First-principles data

| Formula | Symmetry | Case | experiment | Functional | Remark | net spin moment [μ_B/atom] |
|---|---|---|---|---|---|---|
| UCoGe | Pnma | - | saturation moment per atom = 0.02333 μB (orthorhombic TiNiSi-type, 2 K, magnetization) | PBEsol+SOC | - | 0.31 |
| MgVN2 | R-3m | (10-10) surface, 6.7 Å film | - | HISS | - | 0.25 |
| Ir5Mn | Cmmm | - | - | r2SCAN | - | 0.35 |
| Ga4Al2FeY2 | I4/mmm | - | - | PBEsol | - | 0.16 |
| VZr2Hf2N5(110) surface | C2/m | 11.9 Å thick | - | r2SCAN | doubtful | 0.01 |
| PtNi4Rh3Ag | Cm | - | - | PBEsol | - | 0.49 |
| B2 uranium antimonide(110) surface | - | 7.8 Å thick | - | PBEsol | - | 1.49 |
| VCrCsCl6(11-20) surface | P312 | 12.4 Å thick | - | r2SCAN | - | 0.67 |
| NiFe2As(110) surface | I-4 | 12.9 Å thick | - | PBEsol | - | 1.13 |
| La2ScTiO6 | P21/c | (010) surface, 5.7 Å film | - | r²SCAN+D3(BJ)-ATM | - | 0.10 |
| NiBa2F6 | - | (0001) thin film, thickness ≈ 9 Å, indices referred to the ordered cell, Ca substituted for the outermost Ba | - | PBEsol | - | 0.22 |
| Zn4MnMgSe6 | P-6 | - | - | PBEsol | - | 0.41 |
| Al6MnSi2(10-10) surface | P-62m | 5.9 Å thick | - | HSE12s | - | 0.31 |
| Co5Cr(010) surface | Cm | 4.9 Å thick | - | vdW-DF2 | - | 1.08 |
| Na2US3 | C2/m | (010) surface, 17.8 Å film | - | PBEsol | - | 0.33 |
| RuFe2Al3 | P4/mmm | - | - | PBEsol | - | 0.28 |